Computed values

## galena (PbS) (Fm-3m)
PET-OMAD-S (machine-learned potential) results
G_VRH: 25.23 GPa
E_Hill: 65.36 GPa
single-crystal elastic constant C11: 136.2 GPa
single-crystal elastic constant C12: 11.69 GPa
single-crystal elastic constant C44: 12.34 GPa
maximum zone-centre vibrational frequency of the computational cell: 105.6 cm-1
experiment: shear modulus = 33 GPa (cubic, polycrystal, 293 K, isotropic average from single-crystal data), Young's modulus = 83.3 GPa (galena), C11 = 127 GPa (galena, single crystal, 298 K), C12 = 28.9 GPa (galena, 298 K), C44 = 25 GPa (galena, single crystal, 298 K)

## rhombohedral Al2TiB6 (R-3m)
PET-OMAD-S (machine-learned potential) results
G_VRH: 157.7 GPa
E_Hill: 381.5 GPa
maximum zone-centre vibrational frequency of the computational cell: 974.1 cm-1
ΔH_mix relative to TiB2 (P6/mmm) and AlB2 (P6/mmm): 18.43 meV per atom
Poisson's ratio from the Hill-averaged bulk and shear moduli: 0.209
longitudinal wave velocity of the polycrystalline aggregate: 10.85 km/s

## Mg2Si (Fm-3m), +1.5% uniaxial strain along [001]
GGA-PBEsol results
G_VRH: 45.81 GPa
E_Hill: 107.1 GPa
strain energy E_s: 1.620 meV per atom
σ (uniaxial, tension positive): 1.637 GPa
Poisson's ratio from the Hill-averaged bulk and shear moduli: 0.169
longitudinal wave velocity of the polycrystalline aggregate: 7.592 km/s
experiment: unstrained Mg2Si (Fm-3m): shear modulus = 47.6 GPa (Voigt average from measured stiffnesses), Poisson's ratio = 0.18; unstrained Mg2Si (antifluorite, Fm-3m): Young's modulus = 120 GPa

## hexagonal WZrC2 (P-6m2)
PET-OMat-S (machine-learned potential) results
G_VRH: 136.3 GPa
E_Hill: 349.5 GPa
single-crystal elastic constant C11: 475.4 GPa
single-crystal elastic constant C12: 160.8 GPa
single-crystal elastic constant C13: 168.7 GPa
single-crystal elastic constant C33: 458.1 GPa

## rock-salt AgBr (Fm-3m)
GGA-PBEsol results
G_VRH: 10.63 GPa
E_Hill: 29.88 GPa
single-crystal elastic constant C11: 79.28 GPa
single-crystal elastic constant C12: 39.54 GPa
single-crystal elastic constant C44: 6.80 GPa
maximum zone-centre vibrational frequency of the computational cell: 135.3 cm-1
experiment: shear modulus = 8.8 GPa, Young's modulus = 25.3 GPa, C11 = 56.3 GPa (bromyrite, single crystal, 299 K), C12 = 33 GPa (single crystal, 293 K, ultrasonic), C44 = 7.24 GPa (NaCl type, single crystal, 300 K)

## inverse perovskite InSc3C
GGA-PBEsol results
G_VRH: 87.77 GPa
E_Hill: 206.2 GPa
single-crystal elastic constant C11: 230.7 GPa
single-crystal elastic constant C12: 42.94 GPa
single-crystal elastic constant C44: 83.91 GPa
Poisson's ratio from the Hill-averaged bulk and shear moduli: 0.174

## zircon-type lutetium orthovanadate (I41/amd)
PET-OMAD-S (machine-learned potential) results
G_VRH: 48.61 GPa
E_Hill: 127.3 GPa
single-crystal elastic constant C11: 194.7 GPa
single-crystal elastic constant C12: 61.23 GPa
single-crystal elastic constant C13: 60.23 GPa
single-crystal elastic constant C33: 256.8 GPa

## cubic InB3N4 (P-43m)
GGA-PBEsol results
G_VRH: 150.3 GPa
E_Hill: 381.9 GPa
single-crystal elastic constant C11: 457.3 GPa
single-crystal elastic constant C12: 187.7 GPa
single-crystal elastic constant C44: 161.6 GPa

## hexagonal SrAs (P-62m)
GGA-PBEsol results
G_VRH: 25.49 GPa
E_Hill: 64.01 GPa
single-crystal elastic constant C11: 77.09 GPa
single-crystal elastic constant C12: 32.64 GPa
single-crystal elastic constant C13: 26.02 GPa
single-crystal elastic constant C33: 70.49 GPa

## cubic Ag3NiMg4Sb4 (P-43m)
PET-OMAD-S (machine-learned potential) results
G_VRH: 24.94 GPa
E_Hill: 66.60 GPa
maximum zone-centre vibrational frequency of the computational cell: 219.4 cm-1
ΔH_mix relative to MgNiSb (F-43m) and MgAgSb (F-43m): -0.700 meV per atom
Poisson's ratio from the Hill-averaged bulk and shear moduli: 0.335
longitudinal wave velocity of the polycrystalline aggregate: 4.010 km/s

## L12 Ni3Sn (Pm-3m)
PET-OMAD-S (machine-learned potential) results
G_VRH: 83.64 GPa
E_Hill: 216.2 GPa
single-crystal elastic constant C11: 259.3 GPa
single-crystal elastic constant C12: 131.1 GPa
single-crystal elastic constant C44: 99.94 GPa
Poisson's ratio from the Hill-averaged bulk and shear moduli: 0.293

## trigonal AlGa2P2Sb (P3m1)
LDA results
G_VRH: 41.38 GPa
E_Hill: 104.8 GPa
single-crystal elastic constant C11: 135.4 GPa
single-crystal elastic constant C12: 48.48 GPa
single-crystal elastic constant C13: 38.51 GPa
single-crystal elastic constant C33: 151.4 GPa

## Al2S3 (R-3c)
PET-OMAD-S (machine-learned potential) results
G_VRH: 53.22 GPa
E_Hill: 135.5 GPa
single-crystal elastic constant C11: 176.2 GPa
single-crystal elastic constant C12: 66.91 GPa
single-crystal elastic constant C13: 59.05 GPa
single-crystal elastic constant C33: 174.5 GPa

## tetragonal AlGaScN3 (I4mm)
PET-MAD-S 1.6 (machine-learned potential) results
G_VRH: 161.0 GPa
E_Hill: 389.7 GPa
single-crystal elastic constant C11: 471.8 GPa
single-crystal elastic constant C12: 44.42 GPa
single-crystal elastic constant C13: 153.6 GPa
single-crystal elastic constant C33: 372.1 GPa

## HfCu2In (Fm-3m)
PET-OMAD-S (machine-learned potential) results
G_VRH: 48.40 GPa
E_Hill: 128.7 GPa
single-crystal elastic constant C11: 163.2 GPa
single-crystal elastic constant C12: 107.2 GPa
single-crystal elastic constant C44: 69.84 GPa
Poisson's ratio from the Hill-averaged bulk and shear moduli: 0.330

## tetragonal Al5WTaTi (P4/mmm)
PET-OMAD-S (machine-learned potential) results
G_VRH: 70.41 GPa
E_Hill: 179.2 GPa
single-crystal elastic constant C11: 191.3 GPa
single-crystal elastic constant C12: 134.9 GPa
single-crystal elastic constant C13: 84.06 GPa
single-crystal elastic constant C33: 196.3 GPa

## B2 ZnRh
PET-OMAD-S (machine-learned potential) results
G_VRH: 81.41 GPa
E_Hill: 213.7 GPa
single-crystal elastic constant C11: 254.3 GPa
single-crystal elastic constant C12: 157.1 GPa
single-crystal elastic constant C44: 115.1 GPa
Poisson's ratio from the Hill-averaged bulk and shear moduli: 0.312

## trigonal Al2AsP (P3m1)
GGA-PBEsol results
G_VRH: 40.89 GPa
E_Hill: 104.6 GPa
single-crystal elastic constant C11: 139.7 GPa
single-crystal elastic constant C12: 55.59 GPa
single-crystal elastic constant C13: 40.76 GPa

## rhombohedral Al2NP (R3m), (0001) in-plane biaxial strain of -1.6%
PBE+D3(BJ) results
G_VRH: 54.38 GPa
E_Hill: 142.0 GPa
strain energy E_s: 5.292 meV per atom
average of the two in-plane principal stresses (tension taken as positive): -3.557 GPa
Poisson's ratio from the Hill-averaged bulk and shear moduli: 0.306

## AlPS4 (I-4)
PET-OMat-S (machine-learned potential) results
G_VRH: 13.36 GPa
E_Hill: 32.98 GPa
single-crystal elastic constant C11: 38.97 GPa
single-crystal elastic constant C12: 0.64 GPa
single-crystal elastic constant C13: 19.94 GPa
single-crystal elastic constant C33: 34.54 GPa

## tetragonal potassium tetrafluoropalladate(II) (P4/mmm)
PET-MAD-S 1.6 (machine-learned potential) results
G_VRH: 13.49 GPa
E_Hill: 34.36 GPa
single-crystal elastic constant C11: 49.99 GPa
single-crystal elastic constant C12: 12.56 GPa
single-crystal elastic constant C13: 15.40 GPa
single-crystal elastic constant C33: 41.56 GPa

## tetragonal Zn2SSe (P-4m2), (001) in-plane biaxial strain of +1.5%
GGA-PBEsol results
G_VRH: 31.19 GPa
E_Hill: 81.26 GPa
single-crystal elastic constant C11: 118.4 GPa
single-crystal elastic constant C12: 32.86 GPa
single-crystal elastic constant C13: 56.59 GPa

## cubic Sn4Ni4TiHf3 (P-43m)
PET-OMAD-S (machine-learned potential) results
G_VRH: 69.44 GPa
E_Hill: 175.0 GPa
maximum zone-centre vibrational frequency of the computational cell: 239.4 cm-1
ΔH_mix relative to HfNiSn (F-43m) and TiNiSn (F-43m): 6.544 meV per atom
Poisson's ratio from the Hill-averaged bulk and shear moduli: 0.260
longitudinal wave velocity of the polycrystalline aggregate: 4.644 km/s

## trigonal SnGaCaH (P3m1)
GGA-PBEsol results
G_VRH: 33.25 GPa
E_Hill: 80.73 GPa
single-crystal elastic constant C11: 119.4 GPa
single-crystal elastic constant C12: 35.91 GPa
single-crystal elastic constant C13: 20.99 GPa
single-crystal elastic constant C33: 58.83 GPa

## layered LCO, under 10 GPa
GGA-PBEsol results
G_VRH: 111.0 GPa
E_Hill: 281.9 GPa
single-crystal elastic constant C11: 427.6 GPa
single-crystal elastic constant C12: 147.1 GPa
single-crystal elastic constant C13: 116.3 GPa
single-crystal elastic constant C33: 274.6 GPa
experiment: LiCoO2 (R-3m) at ambient pressure: shear modulus = 80 GPa (pulse-echo ultrasound), Young's modulus = 198 GPa (pulse-echo ultrasound)

## trigonal Zr2HfCN2 (P-3m1)
PET-OMat-S (machine-learned potential) results
G_VRH: 148.3 GPa
E_Hill: 365.9 GPa
single-crystal elastic constant C11: 426.9 GPa
single-crystal elastic constant C12: 128.4 GPa
single-crystal elastic constant C13: 138.9 GPa
single-crystal elastic constant C33: 393.5 GPa

## T2-MgAl2C2 (P-3m1)
GGA-PBEsol results
G_VRH: 94.88 GPa
E_Hill: 231.7 GPa
single-crystal elastic constant C11: 337.9 GPa
single-crystal elastic constant C12: 90.11 GPa
single-crystal elastic constant C13: 48.44 GPa

## PtS (P42/mmc), at 7.5 GPa
PET-OMAD-S (machine-learned potential) results
G_VRH: 27.10 GPa
E_Hill: 77.26 GPa
single-crystal elastic constant C11: 212.2 GPa
single-crystal elastic constant C12: 99.52 GPa
single-crystal elastic constant C13: 182.7 GPa
single-crystal elastic constant C33: 387.8 GPa

## Zn2HgSeTe2 (I-4m2)
Stillinger-Weber (force field) results
G_VRH: 20.65 GPa
E_Hill: 55.18 GPa
single-crystal elastic constant C11: 76.31 GPa
single-crystal elastic constant C12: 39.38 GPa
single-crystal elastic constant C13: 48.34 GPa
single-crystal elastic constant C33: 82.56 GPa

## C15 Rh2La, fixed LaPt2 cell
PET-MAD-S 1.6 (machine-learned potential) results
G_VRH: 35.48 GPa
E_Hill: 95.35 GPa
single-crystal elastic constant C11: 132.4 GPa
single-crystal elastic constant C12: 86.43 GPa
single-crystal elastic constant C44: 47.49 GPa
Poisson's ratio from the Hill-averaged bulk and shear moduli: 0.344

## Ca3GeP (Pm-3m)
PET-OMat-S (machine-learned potential) results
G_VRH: 22.33 GPa
E_Hill: 55.58 GPa
single-crystal elastic constant C11: 85.13 GPa
single-crystal elastic constant C12: 11.82 GPa
single-crystal elastic constant C44: 15.84 GPa
Poisson's ratio from the Hill-averaged bulk and shear moduli: 0.244

## trigonal AlInN2 (P3m1)
GGA-PBEsol results
G_VRH: 75.76 GPa
E_Hill: 196.6 GPa
single-crystal elastic constant C11: 262.9 GPa
single-crystal elastic constant C12: 108.8 GPa
single-crystal elastic constant C13: 96.08 GPa